Within LAK, bcc cobalt metal is found to have a density of states within about 0.2 eV of the Fermi level of 0.857 states/eV per atom, a mean Fermi velocity of 5.295 10⁵ m/s, a spin polarisation near the Fermi level of -70.08 % and a largest spin moment on one atom of 2.084 μB. As measured, Co (Im-3m) has an ordered moment of 1.7 μB (film, for Co).

Within DFT (PBE), AgInMo2O8 (I-4) is found to have a theoretical smallest direct gap of 0.858 eV.

2H-WSe2 (P63/mmc) (-1% biaxial strain in the (0001) plane) was studied in DFT-LDA, where its lowest optical phonon at the zone centre (negative if imaginary) equals 25.08 cm⁻¹, its mean electronic relative permittivity equals 12.87 and its long-wavelength refractive index (mean over directions) equals 3.588. When unstrained WSe2 (P63/mmc) is measured, the refractive index is 4.5 (at 589 nm, only one index listed).

SiO2 (silicon(IV) oxide) (I41/amd) was studied in DFT (PBEsol) (remark: without LO-TO splitting), where its top optical phonon equals 923 cm-1. Experiment gives SiO2 (rutile (stishovite), P42/mnm) a highest zone-centre phonon of 967 cm⁻¹ (Raman scattering).